[r²SCAN] In2GaAlN4 (space group #38), neutral missing N atom (v_{N}) (next to 2 Ga and 2 In), 32-atom supercell, elemental reference states: formation energy = 2.5 eV
[PET-OMat-S (machine-learned potential)] NiCu(0 0 1) surface (space group #12), 3.8 Å thick layer: surface energy σ = 1.8 J/m²
[HSE] AuCu3 (space group #139), Li replacing Cu (Li_{Cu}) (site 1 of 2), 1 out of 24: energy of substitution = -0.6 eV
[HSE] SnGe3Se3Te(11-20) surface (space group #160), 8.1 Å thick layer: computed direct band gap = 1.395 eV
[TASK] Rb2TlBr3(0 0 1) surface (space group #71), 21.5 Å thick layer: ionization potential = 5.2 eV
[r²SCAN] Nb2Co3Ag (space group Ama2), (010) surface, 4.1 Å film: net spin moment = 0.8 μ_B/atom
[HSE] AgTl3Te2(1 0 0) surface (space group #14), 9.9 Å thick layer: ionization potential = 4.7 eV
[HSE] Ti3Ir (space group #225): computed energy gap = 0.0 eV; vs measured: Ti3Ir (Pm-3n): band gap = 0 eV (a metal, no gap)
[r²SCAN] Cs2FeNiC6N6 (space group #225), neutral N antisite on the C site (N_{C}), supercell size: 32 atoms: net spin magnetisation per cell = 3 Bohr magnetons, largest local magnetic moment (spin contribution) = 1.712 Bohr magnetons
[r²SCAN] Ni2SeTe2(0 0 1) surface (space group #2), 19.9 Å thick layer: surface energy σ = 0.2 J/m²
[OFR2] cubic magnesium peroxide, Bi replacing Mg (Bi_{Mg}), 1 out of 16: energy of substitution = 4.9 eV
[AM05] Ba2BiNbO6 (space group #15), Zr replacing Bi (Zr_{Bi}), 1 out of 4 (remark: doubtful: the moment doesn't fit the electron count, so bands are partly filled on this k-mesh): net spin magnetisation per cell = 0.778 Bohr magnetons, largest local magnetic moment (spin contribution) = 0.378 Bohr magnetons
[r²SCAN] TlCoCl3 (thallium cobalt trichloride) (space group #194), neutral missing Co atom (v_{Co}), supercell size: 30 atoms: avg. 1NN radial relaxation around the defect (+ outward, − inward) = 0.195 Å, largest atomic shift in the host crystal = 0.230 Å
[SevenNet-l3i5 (machine-learned potential)] AgS2 (space group Fmmm), Cu substituting for Ag, 1 in 10 (remark: doubtful: it includes the strain energy of another functional's geometry): energy of substitution = -0.3 eV
[GGA-PBEsol] NpNi2Ge2 (space group I4/mmm), (100) surface, 6.0 Å film (remark: not the ground state; doubtful): density of states within about 0.2 eV of the Fermi energy = 1.965 states/eV per atom, degree of spin polarisation around E_F = 67.07 %
[HSE12s] La3Y2ScTe6 (space group #2): density of states within about 0.4 eV of the Fermi energy = 0.521 states/eV per atom
[GGA-PBEsol] Mg3La3Au2In (space group P31m), Al substituting for Mg, 1 in 9: density of states within about 0.4 eV of the Fermi energy = 0.717 states/eV per atom
[GGA-PBEsol] MgB2, (10-11) film, about 11 Å thick, with Al for the outermost Mg: electron work function = 4.4 eV
[r²SCAN+D3(BJ)] Sc4GaC2Bi(11-20) surface (space group #187), 5.0 Å thick layer: electron work function = 3.5 eV
[HSE] MgBeSe2 (space group #8), Po replacing Se (Po_{Se}) (next to 1 Be), 1 out of 24: a = 12.93 Å, cell parameter along the b axis = 3.881 Å, c-axis length = 6.973 Å, mean dopant–nearest-neighbour distance = 2.470 Å, relative change in mean atomic volume = 1.403 %
[DFT-LDA] macedonite (PTO), Sr replacing Pb (Sr_{Pb}), 1 out of 8: computed largest E_g near the Fermi energy = 1.611 eV, computed energy gap between occupied and unoccupied states = 1.611 eV
[sX-LDA] SrGa2Si2(11-20) surface (space group #164), 6.3 Å thick layer (remark: doubtful: this k-mesh is coarse for a metal): electron work function = 3.9 eV
[r²SCAN+rVV10] RuCo2CuAl4 (space group #139): E_f = -0.5 eV atom⁻¹
[GFN1-xTB (tight binding)] Nb3Mo9S6As2Se16 (space group #8), far configuration: density of states within about 0.4 eV of the Fermi energy = 0.670 states/eV per atom
[SCAN] CdHg2Te3 (space group #25), Sb replacing Te (Sb_{Te}) (site 3 of 4), x_Sb = 16.7%: computed energy gap between occupied and unoccupied states = 0.000 eV
[r²SCAN] Ir2RhCo3 (space group P3m1), (11-20) surface, 6.6 Å film: density of states within about 0.2 eV of the Fermi energy = 1.024 states/eV per atom, degree of spin polarisation around E_F = -22.30 %, largest local magnetic moment (spin contribution) = 2.149 Bohr magnetons
[HSEsol] Ga2AlB2As5 (space group #160): computed direct band gap = 0.906 eV, hole effective mass (harmonic mean over directions) = 0.203 m_0
[HISS+SOC] Ru2PtCuAl2 (space group #65): density of states within about 0.2 eV of the Fermi energy = 0.458 states/eV per atom
[PET-MAD-S 1.6 (machine-learned potential)] RbSbTe2 (space group #160) (remark: without LO-TO splitting): highest-frequency Γ mode without LO–TO splitting = 145 cm-1
[r²SCAN+rVV10] Au2In (space group #139), Cu replacing Au (Cu_{Au}), 1 out of 18: density of states within about 0.4 eV of the Fermi energy = 0.310 states/eV per atom
[r²SCAN] SrMg2AuGa (space group I4mm), (100) surface, 6.6 Å film: density of states within about 0.2 eV of the Fermi energy = 0.581 states/eV per atom
[BEEF-vdW] YRuSi (space group Pnma), (010) surface, 4.3 Å film (remark: doubtful: it includes the strain energy of another functional's geometry): surface energy σ = 1.7 J/m²